Q: What does HSE12 give for D019 Fe3Sn (space group No. 194)?
A: The density of states within about 0.2 eV of the Fermi level is 0.268 states/eV per atom, the spin polarisation near the Fermi level is -17.88 % and the largest spin moment on one atom is 3.166 μB.
As measured, it has an ordered moment of 2.27 μB (single crystal, for Fe, 2 K, SQUID saturation magnetisation per Fe).

Q: What does optB86b-vdW give for cubic V8N (space group No. 225)?
A: The density of states within about 0.2 eV of the Fermi level is 1.563 states/eV per atom.

Q: What does DFT (r2SCAN) give for tetragonal Ti2Rh (space group No. 139) ((001)-plane biaxial strain: -3.6%) (remark: doubtful: the average over energy may be far from the value at the Fermi level itself, and can even change the other way)?
A: The density of states within about 0.2 eV of the Fermi level is 0.427 states/eV per atom.

Q: What does r2SCAN+SOC give for trigonal Ga3AsSb2 (space group No. 156) (pressurized to 4 GPa)?
A: The density of states within about 0.2 eV of the Fermi level is 0.013 states/eV per atom.

Q: What does vdW-DF3-opt2 give for tetragonal PdAuIn2 (space group No. 123) (pressurized to 5 GPa)?
A: The density of states within about 0.2 eV of the Fermi level is 0.268 states/eV per atom and the mean Fermi velocity is 10.36 10⁵ m/s.

Task: estimate the GFN1-xTB (tight binding) result for trigonal NbPt2S5Se (space group No. 156) (remark: doubtful: it relaxed to a cell whose proportions differ from the given one's by over 8%).
Answer: density of states within about 0.2 eV of the Fermi level 0.687 states/eV per atom

Q: What does DFT-PBEsol give for monoclinic Ta5Ru (space group No. 12)?
A: The density of states within about 0.2 eV of the Fermi level is 0.669 states/eV per atom, the shear modulus (Hill average) is 92.15 GPa, the Young's modulus (Hill average) is 244.0 GPa, the Poisson's ratio (Hill average) is 0.324, the longitudinal speed of sound in a polycrystal is 4.624 km/s and the transverse speed of sound in a polycrystal is 2.358 km/s.

Q: What does LDA (VWN) give for AgAlTe2 (space group R-3m)?
A: The density of states within about 0.2 eV of the Fermi level is 0.386 states/eV per atom and the mean Fermi velocity is 5.601 10⁵ m/s.

Task: estimate the DFT-PBEsol result for monoclinic Ga2Al2N3P (space group No. 8).
Answer: density of states within about 0.2 eV of the Fermi level 0.040 states/eV per atom, shear modulus (Hill average) 75.20 GPa, Young's modulus (Hill average) 192.1 GPa, Poisson's ratio (Hill average) 0.277, Vickers hardness (empirical estimate) 11.35 GPa and longitudinal speed of sound in a polycrystal 7.587 km/s

Q: What does WC give for cubic ScHgZnAl (space group No. 216) (in the unit cell of ScAgZnAl)?
A: The density of states within about 0.2 eV of the Fermi level is 0.277 states/eV per atom and the mean Fermi velocity is 4.581 10⁵ m/s.

Q: What does DFT (LDA) give for TiNi5 (space group Cmmm) (-2% uniaxial strain along [001])?
A: The density of states within about 0.2 eV of the Fermi level is 0.987 states/eV per atom, the energy relative to the unstrained cell is 2.259 meV/atom and the uniaxial stress, positive in tension is -3.347 GPa.

Task: estimate the MS-B86bl result for orthorhombic LaYRhGe (space group No. 38).
Answer: density of states within about 0.2 eV of the Fermi level 0.680 states/eV per atom and mean Fermi velocity 3.124 10⁵ m/s

Task: estimate the MS2 result for cubic Sc2AgGa (space group No. 225) (remark: doubtful: the average over energy may be far from the value at the Fermi level itself, and can even change the other way).
Answer: density of states within about 0.2 eV of the Fermi level 0.636 states/eV per atom

Q: What does WC give for D022 VNi3 (space group No. 139) (uniaxial strain ε = -0.8% along [001])?
A: The density of states within about 0.2 eV of the Fermi level is 0.658 states/eV per atom and the mean Fermi velocity is 2.729 10⁵ m/s.

Task: estimate the r2SCAN+rVV10 result for TiSTe (space group P3m1).
Answer: density of states within about 0.2 eV of the Fermi level 0.456 states/eV per atom

Task: estimate the DFT-PBEsol result for rhombohedral CaNi2Al (space group No. 166) (in the unit cell of CaNi2Ga).
Answer: density of states within about 0.2 eV of the Fermi level 0.598 states/eV per atom, mean Fermi velocity 4.648 10⁵ m/s, Drude plasma energy (mean over directions) 5.314 eV, Drude plasma energy (in the basal plane) 6.141 eV, Drude plasma energy (along c) 3.048 eV and resistivity times mean free path, ρλ (mean over directions) 10.10 10⁻¹⁶ Ω m²